Calculated properties

## diruthenium phosphide (space group Fm-3m, cubic), Fe on the Ru site (FeRu), substituted fraction x = 1/16
GGA-PBEsol results
density of states within about 0.4 eV of the Fermi level: 1.055 states/eV per atom
spin polarisation near the Fermi level: -3.00 %
net spin moment of the cell: 2.675 μB
largest spin moment on one atom: 2.233 μB

## Hf5NbC6 (space group C2/m), (010) surface, 4.9 Å film
PW91 results
density of states within about 0.2 eV of the Fermi level: 0.489 states/eV per atom

## SnGe5 (11-20) (space group P3m1, trigonal), H-terminated 6.3 Å slab
GGA-PBE results
ionization potential: 4.67 eV

## corundum-type indium sulfide
r²SCAN results
bulk modulus: 83 GPa
experimental value: In2S3 (I41/amd): bulk modulus 63 GPa (powder, high-pressure X-ray diffraction)

## HfPtSi (space group Pnma, orthorhombic), neutral interstitial Hf (Hf(i)), 24 atoms per supercell, pure elements as reference
GGA-PBE results
remark: doubtful
formation energy: 8.30 eV

## hexagonal close-packed aluminum (10-10), 4.9 Å slab
GGA-PBEsol results
work function: 4.16 eV
experimental value: Al (Fm-3m): work function 4.28 eV (clean metal electrode)

## TiTa2Nb2N5 (space group I4/mmm, tetragonal), neutral N vacancy (VN) (next to 1 Nb, 4 Ta and 1 Ti), supercell of 50 atoms
GGA-PBEsol results
density of states within about 0.4 eV of the Fermi level: 0.401 states/eV per atom

## RuIrGaAl (space group P4mm)
PET-OMat-S (machine-learned potential) results
volume: 13.8 Å³/atom